First-principles data

Crystal & Symmetry & Case & Method & Volume [Å^3/atom] & lab value \\
\hline
ordered AlP$_{0.5}$As$_{0.5}$ & No. 160 & +1% (0001) biaxial strain & PET-OMat-S (machine-learned potential) & 23 & - \\
YCo5 & P6/mmm & -0.75% uniaxial strain along [0001] & SevenNet-0 (machine-learned potential) & 14 & unstrained YCo5 (P6/mmm): volume 14.02 Å³/atom (diffraction) \\
ordered In$_{0.4}$Ga$_{0.2}$Al$_{0.4}$P & No. 160 & - & SevenNet-l3i5 (machine-learned potential) & 23 & - \\
H$_3$Cu$_2$O$_3$Br & No. 166 & - & PBEsol & 11 & - \\
YAlO$_3$ (yttrium monoaluminate) & No. 62 & - & PBE & 10 & YAlO3 (P63/mmc): volume 12.34 Å³/atom (diffraction) \\
AuIn4 & Ccce & - & PBEsol & 24 & - \\
Pt (platinum) & - & - & optB86b-vdW & 15 & volume 15.08 Å³/atom (diffraction) \\
NiZnO2 & R-3m & - & rev-vdW-DF2 & 12 & - \\
NaBiS$_2$ (sodium bismuth disulfide) & No. 12 & - & PBEsol & 23 & - \\
ordered InTe$_{0.25}$Se$_{0.5}$S$_{0.25}$ & No. 156 & - & r²SCAN+rVV10 & 30 & - \\
CdZnSn2O6 & R3 & - & SevenNet-l3i5 (machine-learned potential) & 13 & - \\
LaTaO4 & P-4m2 & at 3 GPa & PBEsol & 12 & LaTaO4 (Cmc21) at ambient pressure: volume 13.70 Å³/atom (diffraction) \\